- Mg3Pt (space group P63/mmc): r2SCAN meta-GGA E<sub>form</sub> -0.6 eV/atom; vs experimental value: Mg3Pt (P63cm): formation enthalpy = -215.6 kJ/mol (powder, 298 K, solution calorimetry)
- C7H10CuN2O6 (space group P-1): r²SCAN+rVV10 effective mass of holes in a direction inclined at 14° to [110] 5.2 mₑ, effective mass of holes in a direction inclined at 22° to [011] 8.0 mₑ, effective mass of holes in a direction inclined at 23° to [1−11] 38 mₑ
- BiCuIrO<sub>6</sub> (space group Pc, #7): r2SCAN meta-GGA DOS effective mass m<sub>d</sub>* of the conduction band 0.93 mₑ, electron effective density of states (Nc) at room temperature 2.3e+19 cm⁻³, ΔE to next CB (same spin) 0.02 eV, hole effective mass m<sub>p</sub>* 3.9 mₑ, hole density-of-states effective mass 7.8 mₑ, effective valence band density of states (300 K) 5.5e+20 cm⁻³
- CaNbRh (space group P4/nmm): r²SCAN+rVV10 magnitude of e²qQ/h at the Nb site 11.7 MHz, Nb NQR frequency ν<sub>NQR</sub> (highest line) 1.96 MHz, rhodium electric field gradient (V<sub>zz</sub>) -7.84 ×10²¹ V/m², quadrupole asymmetry parameter for rhodium 0.00